BaNi9P5 (P63/mmc): theory against experiment

Lattice constant c. Calculations give 10.88 Å with GGA-PBE. Measurements give 10.854 Å.

Lattice constant a. Calculations give 6.511 Å with GGA-PBE. Experiment gives 6.536 Å (single crystal, single-crystal X-ray diffraction).